{"formula": "PbCdS2", "sg": "R-3m", "case": "(10-10) surface, 3.5 Å film", "xc": "PBE+D3(BJ)", "ionization potential (IP) [eV]": 4.30}
{"formula": "Te8Se", "sg": "C2", "case": "(100) surface, 14.8 Å thick", "xc": "HSE06@PBE", "ionization potential (IP) [eV]": 4.90}
{"formula": "hexagonal sodium antimonide", "sg": "P63/mmc", "case": "(0001) surface, 9.5 Å thick", "xc": "GGA-PBE", "ionization potential (IP) [eV]": 2.87, "experiment": "Na3Sb (P63/mmc): ionisation energy 3.1 eV (film, photoelectric threshold energy, photoemission threshold)"}
{"formula": "3R-molybdenum diselenide", "case": "nanosheet, 3 ML", "xc": "r²SCAN", "remark": "doubtful", "ionization potential (IP) [eV]": 5.04}
{"formula": "Sc2TiSiO7", "sg": "Cm", "case": "(010) surface, 8.7 Å thick", "xc": "PW91", "ionization potential (IP) [eV]": 6.19}
{"formula": "zinc-blende HgSe", "sg": "F-43m", "case": "(110) surface, 8.7 Å film", "xc": "LDA", "ionization potential (IP) [eV]": 5.43, "experiment": "HgSe (F-43m): ionisation energy 5.8 eV (photoelectric threshold)"}
{"formula": "rhombohedral lanthanum gallate", "sg": "R-3c", "case": "(11-20) surface, 5.6 Å thick", "xc": "GGA-PBE", "ionization potential (IP) [eV]": 5.80}
{"formula": "GeSe2", "sg": "I-42d", "case": "(110) surface, 12.9 Å film", "xc": "LDA", "ionization potential (IP) [eV]": 6.09}
{"formula": "BiSbTe3", "sg": "P2/m", "case": "sheet, 2 layers", "xc": "HSE", "ionization potential (IP) [eV]": 4.96}
{"formula": "2H-CuScO2", "sg": "P63/mmc", "case": "(11-20) surface, 8.0 Å film", "xc": "GGA-PBEsol", "ionization potential (IP) [eV]": 4.24}
{"formula": "Cu2ClBr", "sg": "Pmc21", "case": "(010) surface, 19.8 Å thick", "xc": "LDA", "ionization potential (IP) [eV]": 5.18}
{"formula": "GeBi2Te4", "sg": "R3m", "case": "nanosheet, 1 monolayer", "xc": "HSE", "remark": "doubtful", "ionization potential (IP) [eV]": 4.80}
{"formula": "ferroelectric lithium tantalate", "case": "(11-20) surface, 10.4 Å thick", "xc": "GGA-PBE", "ionization potential (IP) [eV]": 6.65}
{"formula": "beta-copper gallium oxide", "case": "(100) surface, 13.3 Å thick", "xc": "r²SCAN", "ionization potential (IP) [eV]": 5.04}
{"formula": "titanium dioxide", "sg": "P3121", "case": "(10-11) surface, 7.8 Å thick", "xc": "GGA-PBE", "ionization potential (IP) [eV]": 7.87, "experiment": "TiO2 (anatase, I41/amd): ionisation energy 7.3 eV (valence band maximum relative to vacuum)"}
{"formula": "2H-PbI2", "sg": "P-3m1", "case": "sheet, 1 layer", "xc": "r²SCAN+rVV10", "ionization potential (IP) [eV]": 6.62}
{"formula": "rubidium hexafluorosilicate", "sg": "Fm-3m", "case": "(110) surface, 6.1 Å thick", "xc": "GGA-PBE", "ionization potential (IP) [eV]": 7.89}
{"formula": "nickel dioxide", "case": "nanosheet, -1.5% in-plane biaxial strain", "xc": "PBEsol+U", "ionization potential (IP) [eV]": 9.01}
{"formula": "rhombohedral molybdenum disulfide", "case": "nanosheet, 3 ML", "xc": "LDA", "remark": "doubtful", "ionization potential (IP) [eV]": 5.41, "experiment": "MoS2 (2H monolayer, P63/mmc): ionisation energy 6.02 eV (monolayer, UPS)"}
{"formula": "InGaN2", "sg": "Pmc21", "case": "(010) surface, 5.8 Å thick", "xc": "PBE+D3", "ionization potential (IP) [eV]": 5.20}
{"formula": "InGaAl2Sb4", "sg": "Cm", "case": "(010) surface, 8.8 Å thick", "xc": "LDA", "ionization potential (IP) [eV]": 4.90}
{"formula": "In2AlSb3", "sg": "I-4m2", "case": "(100) surface, 6.8 Å film", "xc": "PBEsol+D3(BJ)", "ionization potential (IP) [eV]": 4.61}
{"formula": "MgHg4Te5", "sg": "I-4m2", "case": "(100) surface, 4.6 Å film", "xc": "r²SCAN+rVV10", "ionization potential (IP) [eV]": 5.33}
{"formula": "ceria (CeO2)", "sg": "Fm-3m", "case": "(111) surface, 6.3 Å film", "xc": "GGA-PBE", "ionization potential (IP) [eV]": 6.24, "experiment": "CeO2 (Fm-3m): ionisation energy 7.55 eV (film, (111) face, photoelectron spectroscopy)"}
{"formula": "Ge3Sn", "sg": "P21/m", "case": "(010) surface, 6.2 Å layer with hydrogen surface passivation", "xc": "r²SCAN", "ionization potential (IP) [eV]": 5.14}
{"formula": "CoSbO4", "sg": "I-4m2", "case": "(100) surface, 3.9 Å thick", "xc": "GGA-PBE", "ionization potential (IP) [eV]": 6.15}
{"formula": "platinum diselenide", "case": "nanosheet", "xc": "GGA-PBEsol", "ionization potential (IP) [eV]": 5.73}
{"formula": "LuInO3", "sg": "R-3", "case": "(0001) surface, 9.8 Å thick", "xc": "r²SCAN", "ionization potential (IP) [eV]": 3.90}
{"formula": "NaYF4", "case": "(11-20) film, about 8 Å thick ({110} on the underlying cubic axes), with Sc for the outermost Y", "xc": "GGA-PBEsol", "ionization potential (IP) [eV]": 8.15}
{"formula": "GeSSe", "case": "nanosheet", "xc": "r²SCAN", "remark": "doubtful", "ionization potential (IP) [eV]": 6.19}
{"formula": "LuOBiS2", "sg": "P4/nmm", "case": "sheet, 2 layers", "xc": "HSE06@PBE", "ionization potential (IP) [eV]": 4.99}
{"formula": "MgZnSe2", "case": "(11-20) film, about 8 Å thick ({110} on the underlying cubic axes), with Te for the outermost Se", "xc": "HSE06+D3(BJ)-ATM", "ionization potential (IP) [eV]": 6.39}